DFT results

compound, symmetry, method, result, experiment
K2EuSiSe5, "P21/c, monoclinic", HSE06+D3, total magnetic moment per atom 0.8 μB per atom, -
PrAs, Fm-3m, vdW-DF3-opt2, formation energy from the elements -1.5 eV per atom, formation enthalpy = -73.4 kcal/mol (NaCl structure)
olivine-type LiMgPO4, -, B3LYP, calculated Eg^dir 7.82 eV, -
Cs3Bi2I6Cl3, "P-3m1, trigonal", HSE06+D3, lattice constant a 8.154 Å; lattice parameter c 9.834 Å, "a = 8.244, c = 10.034 Å (trigonal layered <111> halide perovskite, 300 K, synchrotron powder XRD refinement)"